First-principles data

formula & space group & system & functional & remark & result & expt. \\
\hline
BC8 silicon & - & - & MACE-MPA-0 (machine-learned potential) & - & volume 18.4 Å³ per atom & volume 18.26 Å³/atom (diffraction) \\
Mn₂Sb (dimanganese antimonide) & P-62m & - & optB86b-vdW & - & net magnetic moment 1.78 μB per atom & Mn2Sb (tetragonal, P4/nmm): saturation moment per atom 0.627 μB \\
Mg₅Cd₂O₇ & C2/m & - & PBEsol & - & formation energy -2.21 eV per atom & - \\
BeO (beryllium oxide) & F-43m & -1.6% (111) biaxial strain & PBE & - & lowest optical phonon at the zone centre (negative if imaginary) 702.5 cm⁻¹; mean electronic relative permittivity 3.100 & unstrained BeO (alpha, P63mc): electronic permittivity 3 (300 K, approximate) \\
CsCl-type nickel monoaluminide & - & +1% biaxial strain in (001), no Poisson relaxation & MEAM (force field) & without LO-TO splitting & highest zone-center phonon frequency 298 cm⁻¹ & - \\
γ-CuBr & F-43m & - & r2SCAN & - & hole mass (harmonic mean over directions) 0.638 m_e & hole mass 1.4 m_e (weighted average) \\
CdGa₂SnO₆ & P-6m2 & - & WC & doubtful: it includes the strain energy of another functional's geometry & formation energy -1.25 eV per atom & - \\
ScGa₃O₆ & Cm & +2% (001) biaxial strain & mBJ & - & theoretical band gap 4.64 eV & - \\